Simulation summary

wurtzite AlN (P63mc) by PBE+D4 => atomic volume 10 Å3/atom; vs measured: volume = 10.43 Å³/atom (diffraction)
WRuGe<sub>2</sub> (No. 225) by PET-MAD-S 1.6 (machine-learned potential) => atomic volume 14 Å3/atom
B<sub>2</sub>AsSb (No. 160) by RPBE => atomic volume 17 Å3/atom
Cu<sub>2</sub>CdGeTe<sub>4</sub> (No. 121) by r²SCAN => atomic volume 29 Å3/atom
hexagonal diamond Si (No. 194) by LAK => atomic volume 20 Å3/atom; vs measured: Si (Fd-3m): volume = 20.02 Å³/atom (298 K, diffraction)
Li4Cl3F (Pm-3m) by PET-OMAD-S (machine-learned potential) => atomic volume 15 Å3/atom
rock-salt NaCl by GGA-PBE => atomic volume 23 Å3/atom; vs measured: volume = 21.99 Å³/atom (293 K, diffraction)
MoWSi<sub>4</sub> (No. 65) by r²SCAN => atomic volume 13 Å3/atom
rutile SnO<sub>2</sub> (No. 136), (001)-plane biaxial strain: -2% by rigid-ion Morse (force field) => atomic volume 12 Å3/atom; vs measured: unstrained SnO2 (P42/mnm): volume = 11.91 Å³/atom (diffraction)
IrAgNiAl3 (P4mm) by GGA-PBEsol => atomic volume 14 Å3/atom
C15 HfMo<sub>2</sub> by PW91 => atomic volume 18 Å3/atom; vs measured: volume = 17.90 Å³/atom (diffraction)
B2 IrAl (No. 221), pressure: 5 GPa by MS2 => atomic volume 13 Å3/atom